Calculated properties

crystal, symmetry, functional, remark, ΔH_f [eV atom⁻¹], experiment
CrNi5, Cmmm, vdW-DF-cx, doubtful: it includes the strain energy of another functional's geometry, 0.00, -
CuMgBa2, #160, PBEsol, -, 0.03, -
Ni2AlFe3, #156, PBEsol, doubtful, -0.05, -
InAu2O4, #88, HSE06, -, -0.35, -
Mg2GaSi, Amm2, PBEsol, -, -0.12, -
Ba2Zn4Al2SiGe, Amm2, HSE06, -, -0.32, -
SnGaMg4, #123, HSE06, doubtful: it includes the strain energy of another functional's geometry, -0.15, -
Ge4S2SeTe, #8, r2SCAN, doubtful: it relaxed to a cell whose proportions differ from the given one's by over 8%, -0.13, -
PbBeS2, #26, PET-MAD-S 1.6 (machine-learned potential), -, -0.84, -
InCuCaBa, #160, PBEsol, -, -0.18, -
Lu2BaSe4, #227, r2SCAN+D3(BJ)-ATM, -, -2.08, -
CaF2-type Al2Pt, -, HSE06, -, -1.01, formation enthalpy -252 kJ/mol (quoted from the de Boer and Pretorius compilations)
CrYO3, #167, PBEsol, not the ground state, -2.80, -
Hg2Cd2BeTe5, #1, HSE06, -, -0.44, -
LaZrCu2Ga2, P-6m2, PBEsol, -, -0.48, -
Hf4SSe5Te2, #6, r2SCAN+SOC, doubtful: it includes the strain energy of another functional's geometry, -1.25, -